Simulation summary

1. TaW3 (Cmmm), (010) surface, 4.5 Å film: EAM (force field) surface energy 2.39 J/m2
2. monoclinic Li4SbVO6 (C2, #5), neutral v_O defect (site 2 of 3), simulation box of 36 atoms: DFT-PBE computed widest band gap in the vicinity of the Fermi level 1.225 eV, computed E_gap (HOMO-LUMO) 0.165 eV
3. NaCdSb (Pnma), Cu substituting for Cd, 1 in 8: r2SCAN+rVV10 computed widest band gap in the vicinity of the Fermi level 0.422 eV, computed E_gap (HOMO-LUMO) 0.000 eV
4. InAlO3 (R32), Pb substituting for In, 1 in 8: vdW-DF-cx (remark: doubtful: it includes the strain energy of another functional's geometry) substitution energy E_sub 2.70 eV
5. monoclinic NaLi3C2O6 (C2/m, #12): DFT-PBE ⟨dNN⟩ 1.557 Å, unit cell dimension b 4.892 Å, mean interatomic distance between lithium and its 6 nearest neighbouring atoms 2.283 Å
6. orthorhombic NbWO4 (1 0 0) surface (Cmmm, #65), 7.0 Å slab: DFT-r2SCAN near-Fermi-level density of states (DOS, window half-width ≈ 0.2 eV) 0.763 states/eV per atom
7. orthorhombic ordered Hf0.5Zr0.5O2 (Pban, #50), Y_Zr defect, substitution level 1/4: DFT-PBEsol computed widest band gap in the vicinity of the Fermi level 4.158 eV, computed E_gap (HOMO-LUMO) 0.000 eV
8. ε-molybdic anhydride, two-dimensional (2D) nanosheet, 2L: DFT-PBE ionisation energy 8.45 eV; vs observed: MoO3 (Pnma): ionisation energy 9.5 eV
9. hexagonal ordered In0.5Ga0.5Se (P6_3mc, #186), two-dimensional (2D) nanosheet, 2L: PBE+D3 (remark: doubtful) ionisation energy 5.42 eV
10. monoclinic HfTi2Si3C6 (Cm, #8): DFT-PBEsol computed VBM–CBM gap 1.14 eV
11. HfTaSi (Pnma), neutral Si vacancy, 24-atom cell: DFT-PBEsol near-Fermi-level density of states (DOS, window half-width ≈ 0.4 eV) 0.594 states/eV per atom
12. triclinic Sn6GeSi5 (P1, #1), neutral Li_i defect, 24-atom cell, chemical potentials of the pure elements: PET-OMAD-S (machine-learned potential) E_f -0.32 eV
13. tetragonal Ca4In2N (I4_1/amd, #141), C_N defect, substitution level 1/4: PBE+D3 near-Fermi-level density of states (DOS, window half-width ≈ 0.4 eV) 0.409 states/eV per atom
14. HfSnO4 (P21/m), (100) surface, 11.3 Å film: PET-OMat-S+D3(BJ) (machine-learned potential) surface energy 1.55 J/m2
15. monoclinic NaLi5ZnGa2 (Cm, #8): PET-OMat-S (machine-learned potential) (remark: doubtful) compression modulus 23 GPa
16. Nb2Se3 (P21/m), (010) surface, 3.4 Å film: DFT-r2SCAN computed VBM–CBM gap 0.17 eV; vs observed: bulk Nb2Se3 (P21/m): band gap 0 eV (a metal, no gap)
17. SnGeSTe (R3m): rev-vdW-DF2 computed widest band gap in the vicinity of the Fermi level 0.352 eV, computed E_gap (HOMO-LUMO) 0.352 eV
18. trigonal ordered CdSe0.5Te0.5 (P3m1, #156): DFT-PBEsol computed VBM–CBM gap 0.18 eV
19. rhombohedral Y2Al5InN8 (R-3m, #166): DFT-PBEsol cell volume per atom 10.3 Å³/atom
20. pseudobrookite-type magnesium dititanate (0 0 1) surface, 15.2 Å slab: DFT-PBE electron affinity χ 3.91 eV
21. orthorhombic CoNiSi (1 0 0) surface (Pmn2_1, #31), 5.5 Å slab: DFT-r2SCAN (remark: doubtful: it includes the strain energy of another functional's geometry) surface energy 2.55 J/m2
22. monoclinic BiSb3Se6 (Cm, #8), neutral O_i defect, 30-atom cell, chemical potentials of the pure elements: DFT (LDA) (remark: doubtful: it includes the strain energy of another functional's geometry) E_f -0.50 eV
23. orthorhombic AuGa (1 0 0) surface (Pnma, #62), 12.4 Å slab: DFT (LDA) near-Fermi-level density of states (DOS, window half-width ≈ 0.2 eV) 0.315 states/eV per atom
24. orthorhombic Cd2SnO4 (dicadmium stannate) (Pbam, #55), (0 1 0) face, 14.9 Å slab: DFT-PBEsol computed smallest valence-to-conduction band gap at the same k-point 0.539 eV